Ti11SnO24 [P-31m, #162] by HSE06 → computed smallest direct band-gap energy Eg,dir 3.57 eV
CuVO3 [C2/m, #12] by HSE06 → computed smallest direct band-gap energy Eg,dir 2.18 eV, mass per unit volume 3.80 g/cm^3, decomposition energy (negative if stable) 59 meV atom⁻¹
SbTeS [P-1, #2] by r2SCAN+rVV10 → computed smallest direct band-gap energy Eg,dir 0.45 eV
Na3Ge3TaSi2O14 [P1] by HSE06 → computed smallest direct band-gap energy Eg,dir 4.93 eV, computed band gap in the presence of spin-orbit coupling 4.91 eV
Sr3WO6 [P21/c] by r2SCANh → computed smallest direct band-gap energy Eg,dir 4.55 eV, computed band gap in the presence of spin-orbit coupling 4.31 eV, mass per unit volume 6.15 g/cm^3, decomposition energy (negative if stable) 6 meV atom⁻¹
Zn6GaZrTiO4N5 [Cc, #9] by HSE06 → computed smallest direct band-gap energy Eg,dir 3.10 eV, mass per unit volume 5.48 g/cm^3
BaMg3ZnTe5 [P2_13, #198] by r2SCAN → computed smallest direct band-gap energy Eg,dir 2.45 eV
Ba7Ir2O12 [R32, #155] by HSE06 → computed smallest direct band-gap energy Eg,dir 1.25 eV
Ag4V2O7 [C2/c] by HSE06 → computed smallest direct band-gap energy Eg,dir 2.87 eV, computed band gap in the presence of spin-orbit coupling 2.63 eV
Ba2BiInS5 [Cmc2_1, #36] by HSE06 → computed smallest direct band-gap energy Eg,dir 2.76 eV, computed band gap in the presence of spin-orbit coupling 2.05 eV; vs experiment: band gap = 1.55 eV (UV-vis-NIR optical absorption)
Ba2ZnSF4 [Amm2, #38] by HSE06 → computed smallest direct band-gap energy Eg,dir 4.44 eV, computed band gap in the presence of spin-orbit coupling 4.44 eV
Ba8Bi8AtCl39 [P1, #1] by HSEsol → computed smallest direct band-gap energy Eg,dir 2.89 eV, mass per unit volume 4.13 g/cm^3, decomposition energy (negative if stable) 67 meV atom⁻¹